{"formula": "CaAuP", "sg": "Cmcm", "measured": "CaAuP (P63/mmc): volume = 20.47 Å³/atom (diffraction)", "xc": "r2SCAN+SOC", "volume [Å³ per atom]": 20.7}
{"formula": "Li7O2I3", "sg": "I4/mmm", "xc": "GGA-PBEsol", "volume [Å³ per atom]": 16.2}